{"compound": "UO2Br", "space_group": "Cmcm", "method": "B3PW91", "magnetization M [μB per atom]": 0.25}
{"compound": "SnSe", "space_group": "P-6m2", "measured": "SnSe (orthorhombic distorted rock salt, Pnma): Debye temperature 188 K (300 K)", "method": "LDA", "elastic-constant Debye temperature T_D [K]": 177.1}
{"compound": "ε-Ti2N", "space_group": "P42/mnm", "system": "+2.4% isotropic strain within the (110) plane", "method": "GGA-PBEsol", "average DOS within approximately ±0.2 eV of the Fermi level [states/eV per atom]": 0.507, "E(ε) − E(0) [meV atom⁻¹]": 19.92, "mean in-plane normal stress in the tension-positive convention [GPa]": 10.70}
{"compound": "C8H18N2O4", "space_group": "C2/m", "system": "1 GPa", "measured": "C8H18N2O4 (C2/m) at ambient pressure: volume 8.38 Å³/atom (298 K, diffraction)", "method": "PET-OMat-S+D3(BJ) (machine-learned potential)", "volume per atom [Å³ per atom]": 7.7}
{"compound": "SnY3Mg2", "space_group": "P-3m1", "system": "in the Mg2Y3Al lattice", "method": "SevenNet-l3i5 (machine-learned potential)", "VRH shear modulus G [GPa]": 19.12, "E_Hill [GPa]": 51.42, "c11 [GPa]": 91.51, "c12 [GPa]": 43.14, "c13 [GPa]": 32.73, "c33 [GPa]": 96.24}
{"compound": "Co3PtNb2", "space_group": "R-3m", "method": "MACE-MPA-0 (machine-learned potential)", "c44 [GPa]": 77.06, "ν (Hill average)": 0.347, "aggregate compressional wave velocity V_P [km/s]": 5.465, "polycrystalline shear wave velocity [km/s]": 2.648, "elastic-constant Debye temperature T_D [K]": 369.7}
{"compound": "rhombohedral As2Te3", "measured": "As2Te3 (C2/m): band gap 1.0 eV (298 K)", "method": "HSE06+D3", "computed minimum direct band gap [eV]": 0.415}
{"compound": "Pd4Ni2Ge3", "space_group": "Amm2", "method": "optB88-vdW", "average DOS within approximately ±0.2 eV of the Fermi level [states/eV per atom]": 0.328}
{"compound": "Li5AsO5", "space_group": "C2/m", "method": "MACE-MPA-0 (machine-learned potential)", "bulk modulus B [GPa]": 95}
{"compound": "CO2", "space_group": "Pa-3", "system": "2 GPa", "method": "HLE17", "remark": "doubtful", "electron band mass [m_e]": 6.89}
{"compound": "IrNi5CuAu", "space_group": "Immm", "method": "MACE-MPA-0 (machine-learned potential)", "volume per atom [Å³ per atom]": 12.4}
{"compound": "AlIn3Sb4", "space_group": "P2/m", "method": "PET-OMat-S (machine-learned potential)", "volume per atom [Å³ per atom]": 27.9}
{"compound": "Fe4As5O13", "space_group": "P-1", "method": "HISS", "remark": "not the ground state", "magnetization M [μB per atom]": 0.86}
{"compound": "TiSi3O8", "space_group": "P2/m", "system": "+1.5% isotropic strain within the (001) plane", "method": "GGA-PBEsol", "remark": "doubtful", "electron band mass [m_e]": 1.10}
{"compound": "Rh4La3Ge4", "space_group": "Immm", "system": "+3% isotropic strain within the (001) plane", "method": "r²SCAN", "computed electronic band gap [eV]": 0.00}
{"compound": "Ti3Y5N8", "space_group": "R-3m", "system": "ε_[1-100] = +0.8%, uniaxial", "method": "r²SCAN", "computed electronic band gap [eV]": 0.00}